Calculated properties

elpasolite caesium silver indium chloride by optB88-vdW -> formation energy from the elements -1.64 eV/atom
cubic barium zirconium oxide [Pm-3m] by BLYP -> formation energy from the elements -3.42 eV/atom; vs observed: formation enthalpy -1779.5 kJ/mol (298 K)
monoclinic Cu2GeS3 [Cc] by BEEF-vdW -> calculated smallest direct gap 0.15 eV; vs observed: band gap 1.59 eV (exciton photoluminescence)
rhombohedral elemental antimony by revPBE -> incompressibility 28 GPa; vs observed: bulk modulus 41.1 GPa (298 K)